Task: estimate the PBEsol result for beta-cristobalite SiO2 in I-42d, no. 122 (remark: without LO-TO splitting).
Answer: highest optical phonon frequency at Γ 1105 1/cm
As measured, SiO2 (rutile (stishovite), P42/mnm) has a highest zone-centre phonon of 967 cm⁻¹ (Raman scattering).